Simulation summary

Within PW91, Pd2GeBi [Cm, #8] (+0.5% uniaxial strain along [100]) is found to have a density of electronic states g(E) within roughly 0.2 eV on either side of the Fermi level of 0.354 states/eV per atom.
W2MoSi6 [C2/m, #12] was studied in revPBE (remark: doubtful), where its density of electronic states g(E) within roughly 0.2 eV on either side of the Fermi level equals 0.084 states/eV per atom.
Within GGA-PBE, KMo2AgC2 [P-6m2, #187] (-0.75% uniaxial strain along [0001]) is found to have a density of electronic states g(E) within roughly 0.2 eV on either side of the Fermi level of 0.620 states/eV per atom, a strain energy E_s of 0.598 meV atom⁻¹ and a uniaxial normal stress (compression negative) of -1.279 GPa.
Within GGA-PBEsol, WMoCo6 [P4/mmm] is found to have a density of electronic states g(E) within roughly 0.2 eV on either side of the Fermi level of 0.830 states/eV per atom, a spin polarization ratio near the Fermi energy of -3.76 % and a largest local magnetic moment (spin contribution) of 0.216 Bohr magnetons.
Within GGA-PBE, Hf2VCN2 [Immm, #71] (-1.2% biaxial strain in the (001) plane) (remark: doubtful) is found to have a density of electronic states g(E) within roughly 0.2 eV on either side of the Fermi level of 0.441 states/eV per atom, a strain energy E_s of 5.863 meV atom⁻¹ and a mean in-plane normal stress in the tension-positive convention of -7.012 GPa.
PtRuNi2Si4 [Pm, #6] was studied in r²SCAN, where its density of electronic states g(E) within roughly 0.2 eV on either side of the Fermi level equals 0.267 states/eV per atom.
Within TPSS, InAlSb2 [Amm2] is found to have a density of electronic states g(E) within roughly 0.2 eV on either side of the Fermi level of 0.453 states/eV per atom and a mean Fermi speed of 7.228 10⁵ m/s.
Within GGA-PBE, CoIr2NiSi4 [Pm, #6] (-0.5% biaxial strain in the (001) plane) is found to have a density of electronic states g(E) within roughly 0.2 eV on either side of the Fermi level of 0.302 states/eV per atom, a strain energy E_s of 0.782 meV atom⁻¹ and a mean in-plane normal stress in the tension-positive convention of -1.685 GPa.
Within DFT-LDA, NiRu [P4/mmm, #123] is found to have a density of electronic states g(E) within roughly 0.2 eV on either side of the Fermi level of 1.366 states/eV per atom, a mean Fermi speed of 3.745 10⁵ m/s, a shear modulus (VRH average) of 139.3 GPa, a Hill Young's modulus E_H of 364.1 GPa, a C11 of 478.5 GPa and a C12 of 228.2 GPa.
Within RPBE, Fe2CoPd [P4/mmm, #123] is found to have a density of electronic states g(E) within roughly 0.2 eV on either side of the Fermi level of 0.659 states/eV per atom, a mean Fermi speed of 3.495 10⁵ m/s, a spin polarization ratio near the Fermi energy of -55.11 % and a largest local magnetic moment (spin contribution) of 2.925 Bohr magnetons.
Ru3Ir [Pmm2, #25] (+4.5% biaxial strain in the (001) plane, other dimensions held) was studied in GGA-PBE, where its density of electronic states g(E) within roughly 0.2 eV on either side of the Fermi level equals 1.007 states/eV per atom, its strain energy E_s equals 120.0 meV atom⁻¹ and its mean in-plane normal stress in the tension-positive convention equals 27.39 GPa.
Within GGA-PBE, hexagonal iron(II) selenide [P6_3/mmc, #194] is found to have a density of electronic states g(E) within roughly 0.2 eV on either side of the Fermi level of 1.097 states/eV per atom, a spin polarization ratio near the Fermi energy of -42.56 %, a largest local magnetic moment (spin contribution) of 2.354 Bohr magnetons, a directionally averaged bare plasma frequency of 5.366 eV, an ω_p (basal plane) of 4.844 eV and a c-axis Drude plasma frequency of 6.282 eV. Experiment gives FeSe (P4/nmm) a plasma energy of 1.36 eV (roughly, in the basal plane, from two Drude terms together, at 8 and 300 K, by infrared and optical reflectance, on a film).